Calculated properties

Q: What does r²SCAN give for Na2TaNbS6 (sodium tantalum niobium sulfide) [R3]?
A: The E_form is -1.11 eV atom⁻¹.

Q: What does RPBE give for LiInPCl [P-6m2] (remark: doubtful: it includes the strain energy of another functional's geometry)?
A: The E_form is -0.37 eV atom⁻¹.

Task: estimate the GGA-PBEsol result for Ba3Sc2O6 (barium scandium oxide) [I4/mmm].
Answer: E_form -3.14 eV atom⁻¹

Task: estimate the rev-vdW-DF2 result for ZrSiTe [P4/nmm].
Answer: E_form -0.88 eV atom⁻¹

Task: estimate the r²SCAN result for O5 Sb1 Ta1 [Cmcm].
Answer: E_form -2.08 eV atom⁻¹

Task: estimate the GGA-PBEsol result for LuAP [R32].
Answer: E_form -3.34 eV atom⁻¹

Q: What does GGA-PBE give for Pt5NiGe2Si2 [Cm] (remark: doubtful: it includes the strain energy of another functional's geometry)?
A: The E_form is -0.47 eV atom⁻¹.

Q: What does SevenNet-0 (machine-learned potential) give for GST [Cm]?
A: The E_form is -0.10 eV atom⁻¹.
Measurements on Ge2Sb2Te5 (layered tetradymite-like, P-3m1) find a formation enthalpy of -96.16 kJ/mol, or -0.1107 eV/atom (298 K, silver-saturated, extrapolated from 455-505 K, EMF of galvanic cells).

Task: estimate the SevenNet-0 (machine-learned potential) result for bismuth oxyselenide [I4/mmm].
Answer: E_form -1.02 eV atom⁻¹
In experiments on Bi2O2Se (I4/mmm), the formation enthalpy is -438 kJ/mol, or -0.907 eV per atom (give or take 0.035, at 298 K, from decomposition pressures).

Q: What does DFT-LDA give for CoNiCu [P3m1]?
A: The E_form is 0.05 eV atom⁻¹.

Q: What does GGA-PBE give for GaAlSb2 [Cm] (remark: doubtful: it includes the strain energy of another functional's geometry)?
A: The E_form is -0.15 eV atom⁻¹.

Q: What does PET-MAD-S 1.6 (machine-learned potential) give for Ge3 N2 [R-3m]?
A: The E_form is 0.62 eV atom⁻¹.

Q: What does r²SCAN give for MgZn6O7 [C2/m] (remark: doubtful: it includes the strain energy of another functional's geometry)?
A: The E_form is -1.77 eV atom⁻¹.

Q: What does GGA-PBE give for intermetallic AgCu2Sn [P4/mmm]?
A: The E_form is 0.08 eV atom⁻¹.

Task: estimate the PET-OMat-S (machine-learned potential) result for intermetallic IrRh [Pmm2].
Answer: E_form -0.03 eV atom⁻¹

Task: estimate the GGA-PBE result for O1 Te2 Y2 [P-6m2].
Answer: E_form -1.90 eV atom⁻¹

Task: estimate the GGA-PBEsol result for Al7 As2 N2 P3 [Imm2].
Answer: E_form -0.57 eV atom⁻¹

Q: What does GGA-PBEsol give for CaPbSn2O6 (calcium lead tin oxide) [P4mm]?
A: The E_form is -1.85 eV atom⁻¹.

Q: What does GGA-PBEsol give for Sr2HfSnO6 (strontium hafnium tin oxide) [P4/mmm] (started as P4/mmm)?
A: The E_form is -2.90 eV atom⁻¹.

Task: estimate the MACE-MPA-0 (machine-learned potential) result for ZrSi3O8 [C222].
Answer: E_form -2.79 eV atom⁻¹

Q: What does DFT-LDA give for Cd6S5Se [P3m1]?
A: The E_form is -0.65 eV atom⁻¹.

Q: What does SCAN give for klockmannite copper(II) selenide (remark: doubtful: it includes the strain energy of another functional's geometry)?
A: The E_form is -0.15 eV atom⁻¹.
In experiments on it, the formation enthalpy is -39.5 kJ/mol, or -0.205 eV/atom (298 K).

Task: estimate the GGA-PBEsol result for InGaAl2N4 (indium gallium aluminum nitride) [P-42m].
Answer: E_form -0.86 eV atom⁻¹

Q: What does GGA-PBEsol give for KScHf2O6 (potassium scandium hafnium oxide) [Amm2] (remark: doubtful: it includes the strain energy of another functional's geometry)?
A: The E_form is -3.35 eV atom⁻¹.